Computed values

When t-elemental selenium is calculated with LDA, the calculated minimum direct band gap is 0.417 eV. As measured, it has a smallest direct gap of 1.95 eV (at an unstated temperature). We ran GW (G₀W₀@PBE) on ZB indium monophosphide (+0.5% biaxial strain parallel to (001)) and found that its calculated minimum direct band gap is 0.960 eV. In experiments on unstrained InP (cubic (-43m), F-43m), the band gap is 1.35 eV. We ran r²SCAN0 on ScInN2 (R-3m) and found that its calculated minimum direct band gap is 5.082 eV. We ran HSE06@PBE on monoclinic Ag2Al2SeS3 (C2) (+3% biaxial strain parallel to (001)) and found that its calculated minimum direct band gap is 2.709 eV. When ottemannite ditin trisulfide (+3% biaxial strain parallel to (010)) is calculated with rVV10, the calculated minimum direct band gap is 0.794 eV. When HgZnS2 (P63mc) (+0.8% uniaxial strain along [11-20]) is calculated with HSE06@PBE, the calculated minimum direct band gap is 1.351 eV. We ran PBE+D3 on monoclinic ordered BiI0.5Br0.5 (Cm) and found that its calculated minimum direct band gap is 0.418 eV. Measurements on BiI0.5Br0.5 (alloy, C2/m) find a band gap of 0.1 eV (77 K, laser ARPES on cleaved). We ran PBEsol+D3 on wurtzite magnesium monoxide (+3.6% shear deformation between [1-100] and [0001]) and found that its calculated minimum direct band gap is 3.176 eV. As measured, unstrained MgO (rock salt, Fm-3m) has a band gap of 7.7 eV. We ran HSE06@PBE on Zn6WTeN8 (Pm) (-2.4% uniaxial strain along [001]) and found that its calculated minimum direct band gap is 2.766 eV. We ran GLLB-SC on orthorhombic SnSi2O6 (C222) (under an applied pressure of 4 GPa) and found that its calculated minimum direct band gap is 6.380 eV. When monoclinic ordered GeSe0.5Te0.5 (Cm) (+1% biaxial strain parallel to (010)) is calculated with r²SCAN, the calculated minimum direct band gap is 0.876 eV. When tetragonal MgLaLuO4 (I4mm) is calculated with vdW-DF-C09, the calculated minimum direct band gap is 3.014 eV.